First-principles data

DFT-HSE06 gives potassium azide (KN3) (R-3m, No. 166) a calculated band gap of 5.39 eV.
DFT-PBEsol gives Sc4BSe3 (Cmmm, No. 65) a bulk modulus B0 of 93 GPa.
mBEEF gives RaRbF6 (Pm-3, No. 200) a density of states N(E) averaged over approximately EF ± 0.2 eV of 1.396 states/eV per atom.
DFT-r2SCAN predicts that zinc-blende aluminum nitride has a lattice parameter a of 4.367 Å, a volumetric mass density of 3.269 g/cc, an avg. NN distance rNN of 1.891 Å, a shortest center-to-vertex distance in the N coordination polyhedron of 1.891 Å and a d_max from N to its first coordination shell of 1.891 Å. As measured, it has a = 4.38 Å (zincblende, metastable polytype). As measured, AlN (wurtzite, P63mc) has a density of 3.25 g/cm³ (300 K).
SCAN predicts that yttrium fluoroselenide (YSeF) (P63mc, No. 186) has an average volume per atom of 20.8 Å³ per atom. In the lab, YSeF (Pnma) shows a volume of 21.28 Å³/atom (diffraction).
PBEsol+DMFT predicts that MnCuScGe2 (I-4m2, No. 119) (using the YCuMnGe2 cell parameters) has a largest long-lived d-shell local moment in the paramagnetic state of 2.898 μB and a largest instantaneous d-electron local moment of 3.184 μB.
DFT-r2SCAN gives Nb3B4 (Immm, No. 71) a density of states N(E) averaged over approximately EF ± 0.2 eV of 0.279 states/eV per atom.
rVV10 gives WHf2S3Se3 (P3m1, No. 156) a lowest zone-center optical phonon frequency (negative if imaginary) of 20.03 cm^-1.
DFT-r2SCAN predicts that Al6PAs5 (P3m1, No. 156) has an average volume per atom of 22.5 Å³ per atom.
vdW-DF predicts that Cu2Nb (I4/mmm, No. 139) has a heat of formation of 0.09 eV per atom.
DFT-PBEsol predicts that Ag2Y2Ba2S2TeSe3 (Cm, No. 8) has an average ε∞ of 7.917 and an orientationally averaged refractive index in the long-wavelength limit of 2.814.
r2SCAN+D3(BJ) predicts that PSeCl (P3m1, No. 156) has a heat of formation of -0.24 eV per atom.